Simulation summary

crystal  symmetry  system  experimental value  theory  remark  result
tungsten mononitride  P6<sub>3</sub>/mmc, hexagonal  biaxially strained by +3% in the (0001) plane  -  r2SCAN  -  density of states within about 0.2 eV of the Fermi energy 0.321 states/eV per atom; energy difference ΔE with respect to the unstrained lattice 42.08 meV per atom; average in-plane stress (tensile positive) 21.08 GPa
B-V2O5  C2/c  -  V2O5 (Pmmn): volume 12.91 Å³/atom (diffraction)  PET-OMat-S (machine-learned potential)  -  volume 11 Å^3/atom
rock-salt cesium hydride  -  -  volume 32.40 Å³/atom (diffraction)  PET-MAD-S 1.6 (machine-learned potential)  -  volume 32 Å^3/atom
W-Co-Cu-Al compound W<sub>2</sub>Co<sub>2</sub>CuAl<sub>3</sub>  Pmmm, orthorhombic  biaxially strained by -0.75% in the (100) plane  -  PBE  -  lattice constant a 3.679 angstrom; lattice parameter b 3.972 angstrom; lattice constant c 7.335 angstrom; calculated density 9.762 g cm⁻³; mean nearest-neighbour distance 2.578 angstrom; shortest W–neighbor distance in the first coordination shell 2.573 angstrom
hafnium tungsten titanium silicide (HfW<sub>2</sub>TiSi<sub>4</sub>)  Pm, monoclinic  -  -  SevenNet-0 (machine-learned potential)  -  VRH shear modulus G 38.76 GPa; Hill Young's modulus E<sub>H</sub> 107.5 GPa; Poisson's ratio (Hill) 0.387; isotropic aggregate V<sub>P</sub> 4.651 km/s; transverse sound velocity v<sub>t</sub> of the polycrystalline aggregate 1.995 km/s; Debye temperature from elastic constants 271.8 K
calcium zinc oxide (CaZn<sub>3</sub>O<sub>4</sub>)  Cm, monoclinic  -  -  SevenNet-l3i5 (machine-learned potential)  -  ΔH<sub>f</sub> -1.7 eV atom⁻¹
MoWP2I2  P-6m2  -  -  rVV10  -  calculated bandgap 0.0 eV
tin silicide (SnSi<sub>11</sub>)  Cm, monoclinic  -  -  PBE0@PBE  -  calculated minimum direct band gap 1.609 eV
platinum dioxide  -  ultrathin sheet, +0.8% in-plane biaxial strain  -  HSE06@PBE  -  ionization energy 8.0 eV
zirconium platinum sulfide (ZrPtS<sub>4</sub>)  C2/m, monoclinic  -1.6% strain applied along the [001] axis  -  SCAN  -  calculated bandgap 0.7 eV
Ga<sub>2</sub>SSe  -  ultrathin sheet, +3% in-plane biaxial strain  -  PBE+SOC  -  electron effective mass 0.18 m_0
indium aluminum nitride (InAlN<sub>2</sub>)  P3m1, trigonal  -  -  PET-OMat-S (machine-learned potential)  -  volume 13 Å^3/atom
calcium bismuth tantalum oxide (Ca<sub>2</sub>BiTaO<sub>6</sub>)  Pmm2, orthorhombic  -  -  HSE06  -  calculated bandgap 2.5 eV
IrPtAl2  P4/mmm  +3% biaxial strain in the (001) plane  -  WC  doubtful  ⟨v<sub>F</sub>⟩ 6.989 10⁵ m/s
sodium cobalt gallium oxide (Na<sub>2</sub>CoGaO<sub>4</sub>)  C2/m, monoclinic  +2.4% strain applied along the [010] axis  -  r2SCAN  -  min. optical phonon freq. at Γ (imag. as negative) 181.3 cm-1
NaGeI3  Pm-3m  -  -  r2SCAN  -  volume 40 Å^3/atom
BrFHf<sub>2</sub>N<sub>2</sub>  -  ultrathin sheet  -  PBEsol  -  calculated bandgap 2.5 eV
copper yttrium sulfide (CuYS<sub>2</sub>)  Pnma, orthorhombic  -  -  LDA  -  calculated bandgap 1.0 eV
TiO2-II  Pbcn  -  TiO2 (anatase, I41/amd): smallest direct gap 3.5 eV  MS2  -  calculated minimum direct band gap 3.118 eV
Zr-Pt-Cu compound Zr<sub>2</sub>PtCu  P4/mmm, tetragonal  -  -  EAM (force field)  -  elastic stiffness coefficient c<sub>44</sub> 68.56 GPa; Poisson's ratio (Hill) 0.368; isotropic aggregate V<sub>P</sub> 4.231 km/s; transverse sound velocity v<sub>t</sub> of the polycrystalline aggregate 1.934 km/s; Debye temperature from elastic constants 247.6 K
AlGaNP  P3m1, trigonal  -2.4% strain applied along the [11-20] axis  -  PET-OMat-S (machine-learned potential)  -  volume 16 Å^3/atom
Mg<sub>2</sub>SSe  R3m, rhombohedral  -  -  LDA  doubtful: it includes the strain energy of another functional's geometry  ΔH<sub>f</sub> -1.4 eV atom⁻¹
CdHgSTe  Pmm2, orthorhombic  -  -  PET-OMAD-S (machine-learned potential)  -  min. optical phonon freq. at Γ (imag. as negative) 20.19 cm-1
Ir-Tl-Sn compound Ir<sub>2</sub>TlSn<sub>2</sub>  P-3m1, trigonal  -  -  optB86b-vdW  doubtful: it includes the strain energy of another functional's geometry  ΔH<sub>f</sub> 0.0 eV atom⁻¹